DFT results

Crystal  Space group  System  expt.  Theory  Remark  Result
GaAl2As3  Imm2, no. 44  -  -  HSE06@PBE  -  calculated band gap 2.06 eV
Hg6SSe3Te2  P3m1  -  -  PET-OMat-S+D3(BJ) (machine-learned potential)  -  formation energy -0.12 eV/atom
Sn4S2SeTe  Pm  -  -  rev-vdW-DF2  -  shortest distance from Se to its first shell of neighbours 2.762 Å; longest distance from Se to its first shell of neighbours 2.825 Å
Ba2SrTi3O9  Pmm2, no. 25  -  -  SevenNet-l3i5+D3(BJ) (machine-learned potential)  -  formation energy -3.20 eV/atom
KSnAsCl2  P-6m2, no. 187  -  -  PET-OMat-S (machine-learned potential)  -  elastic constant C44 6.14 GPa
PtNiGe2  P21/m, no. 11  -  -  DFT (PBE)  -  volume 15.4 Å³/atom
zinc germanium dinitride (ZnGeN2)  R3m, no. 160  at 10 GPa  ZnGeN2 (Pna21) at ambient pressure: volume 11.40 Å³/atom (diffraction)  RPBE  -  volume 11.7 Å³/atom
ordered AlSb0.25P0.25As0.5  Pm, no. 6  -0.75% uniaxial strain along [001]  -  PET-MAD-S 1.6 (machine-learned potential)  without LO-TO splitting  highest zone-center phonon 400 cm-1
ordered Zr2In0.5Al0.5C  P-6m2, no. 187  -  -  PET-OMat-S (machine-learned potential)  without LO-TO splitting  highest zone-center phonon 564 cm-1
Co2InBi  P21, no. 4  at 4 GPa  -  DFT (PBEsol)  doubtful  density of states within about 0.2 eV of the Fermi level 0.691 states/eV per atom
V4GaTe8  F-43m, no. 216  -  -  SevenNet-0 (machine-learned potential)  -  formation energy -0.35 eV/atom
BaCoGe2  Pnma  -  -  DFT (PBE)  -  formation energy -0.41 eV/atom
ordered Ga0.5Al0.5  Aem2, no. 39  -  -  DFT (PBE)  -  density of states within about 0.2 eV of the Fermi level 0.167 states/eV per atom
HfMoTe4  -  2D slab, +0.8% biaxial strain in its plane  -  LAK  -  calculated band gap 0.00 eV
CSi3  P3m1, no. 156  -  -  PET-MAD-S 1.6 (machine-learned potential)  -  lowest optical phonon at the zone centre (negative if imaginary) 157.9 cm⁻¹
AgLiCu2Te2  P-3m1, no. 164  -  -  WC  -  volume 19.0 Å³/atom